Computed values

Formula	Space group	Functional	Result	experimental value
CuMnIrO6	C2/c	r2SCAN+U	band-gap shift per unit pressure -19.2 meV/GPa; calculated dE_g/d ln V 2.61 eV; calculated derivative of the smallest direct gap with respect to ln V 2.93 eV; volume scaling exponent of the magnetic moment 0.54; bulk modulus under hydrostatic loading 136 GPa	-
Zr₃ON	R-3	DFT (r2SCAN)	absorptive part of the interband relative permittivity at 0.5 eV 21; absorptive part of the interband relative permittivity at 0.75 eV 25; absorptive part of the interband relative permittivity at 1 eV 28; absorptive part of the interband relative permittivity at 1.25 eV 29; absorptive part of the interband relative permittivity at 1.5 eV 23; absorptive part of the interband relative permittivity at 2 eV 16	-
Mg₄Mn₉O₁₃	R3m	r2SCAN+U	mean Bader charge on magnesium atoms 1.75 e; mean Bader charge on manganese atoms 1.48 e; mean Bader charge on oxygen atoms -1.56 e	-
CsAgCu₂Br₄	I222	r2SCAN+rVV10	effective electron mass in the a direction 0.37 m_e; effective mass of electrons along the crystallographic b axis 0.55 m_e; electron m* (∥ c) 0.60 m_e	-
Mg₁₅Sn	P-6m2	DFT (r2SCAN)	ρλ along the worst axis 14.7 ×10⁻¹⁶ Ω m²	-
AgSn₂Bi	Cmcm	r2SCAN+rVV10	atomic volume 25.5 Å³/atom	-
WRuB₄	P-6m2	DFT (r2SCAN)	ρλ along the worst axis 17.4 ×10⁻¹⁶ Ω m²	-
MgFeP₄O₁₂	C2/c	r2SCAN+U	shear modulus 42.7 GPa; modulus of elasticity 106 GPa; ν 0.24; ρ_calc 3.05 g/cm³; bulk modulus under hydrostatic loading 66.9 GPa; universal anisotropy index A^U 0.65	-
Ta₄Ru₅Zn	P4/mmm	DFT (r2SCAN)	reflectance at a wavelength of 450 nm 54 %; reflectance at a wavelength of 550 nm 53 %; reflectance at a wavelength of 633 nm 51 %; reflectance at a wavelength of 650 nm 51 %	-
NbP2S6	P1	r2SCAN+rVV10	in-plane effective electron mass m*_e,∥ 1.8 m_e; electron density-of-states effective mass 2.4 m_e; conduction band effective density of states N_c at 300 K 9.6e+19 cm^-3; energy of the next same-spin conduction band above the lowest conduction band 0.08 eV; separation between E_c↑ and E_c↓ 0.18 eV; hole eff. mass 4.9 m_e	-
LaSc₃Pt₂	Pmc2₁	DFT (r2SCAN)	atomic volume 22.4 Å³/atom	-
molybdenum antimonide	Im-3m	DFT (r2SCAN)	shear modulus 56.5 GPa; modulus of elasticity 146 GPa; ν 0.29; ρ_calc 8.51 g/cm³; bulk modulus under hydrostatic loading 116 GPa; universal anisotropy index A^U 0.17	bulk modulus = 117 GPa (300 K, resonant ultrasound spectroscopy)